Calculations on Ta (Im3̄m, cubic) (+2.4% uniaxial strain along [111], other dimensions held) with HISS+SOC yield a calculated band gap Eg of 0.00 eV. When unstrained Ta (Im-3m) is measured, the band gap is 0 eV (a metal, no gap).
With DFT-PBEsol, we obtain for GaBP2 (P3m1) a calculated band gap Eg of 0.23 eV.
With DFT-PBEsol, we obtain for TiPdSi (P-62m) (on the lattice of TiCoSi) a calculated band gap Eg of 0.00 eV.
Calculations on AgCuInGaTe4 (I-4) with HISS+SOC yield a calculated band gap Eg of 1.27 eV.
Calculations on SiSn (P-6m2) (at 1 GPa) with DFT-HSE06 yield a calculated band gap Eg of 0.71 eV.
With M08-HX, we obtain for CsC2N2Br (R-3m) a calculated band gap Eg of 8.86 eV.
Calculations on GaB₂P₂Sb (P3m1, trigonal) with DFT-HSE06 yield a calculated band gap Eg of 0.85 eV.
With DFT-HSE06, we obtain for ZnSiAs2 (R3m) (at 3 GPa) a calculated band gap Eg of 0.00 eV. In the lab, ZnSiAs2 (chalcopyrite, I-42d) at ambient pressure shows a band gap of 1.7 eV (298 K).
With HLE16, we obtain for Cs3SO4F (P-43m) a calculated band gap Eg of 6.88 eV.
Calculations on TaSi5C4Ge2 (P3m1) with HSEsol yield a calculated band gap Eg of 0.00 eV.
With DFT-PBEsol, we obtain for GeTe₂ (Fdd2, orthorhombic) a calculated band gap Eg of 0.39 eV. In experiments on GeTe2 (phase not stated), the optical gap is 0.82 eV (film, annealed at 100 °C, partly crystallised, Tauc plot).
Calculations on Mg4IrCu (I422) (at 10 GPa) with HISS yield a calculated band gap Eg of 0.00 eV.
Calculations on NaAg2YCl6 (R-3) with evGW@r2SCAN yield a calculated band gap Eg of 6.36 eV.
With MS1, we obtain for Sc₂VZn (P4/mmm, tetragonal) (on the lattice of Sc2NbZn) a calculated band gap Eg of 0.00 eV.
Calculations on SnTiS₂Se₂ (P3m1, trigonal) with TPSSh yield a calculated band gap Eg of 0.64 eV.
With DFT-r2SCAN, we obtain for LaSi₂NbO₈ (I4̄m2, tetragonal) a calculated band gap Eg of 2.65 eV.
Calculations on TiGeO₄ (I4̄m2, tetragonal) (1 + 1 superlattice) with DFT-HSE06 yield a calculated band gap Eg of 4.03 eV.
With DFT-HSE06, we obtain for Li₂InBS₄ (I4̄, tetragonal) a calculated band gap Eg of 4.14 eV.
With B1WC, we obtain for BGaAl₃As₅ (Imm2, orthorhombic) a calculated band gap Eg of 1.64 eV.
With HSEsol, we obtain for white tin (Sn) (+1.2% biaxial strain in the (100) plane) a calculated band gap Eg of 0.00 eV. In the lab, unstrained Sn (I41/amd) shows a band gap of 0 eV (a metal, no gap).
Calculations on ZnS (P3m1, trigonal) (+0.8% biaxial strain in the (0001) plane) with evGW@r2SCAN yield a calculated band gap Eg of 3.90 eV. As measured, unstrained ZnS (phase not stated) has a band gap of 3.66 eV (300 K, direct).
Calculations on PSI (P3m1, trigonal) with rev-vdW-DF2 yield a calculated band gap Eg of 1.21 eV.
Calculations on Zr₂CuAl₂ (P4/mbm, tetragonal) with DFT (LDA) yield a calculated band gap Eg of 0.00 eV.
Calculations on BaAs₃ (C2/m, monoclinic) (+1.6% biaxial strain in the (001) plane, other dimensions held) with DFT-HSE06 (remark: doubtful) yield a calculated band gap Eg of 0.29 eV.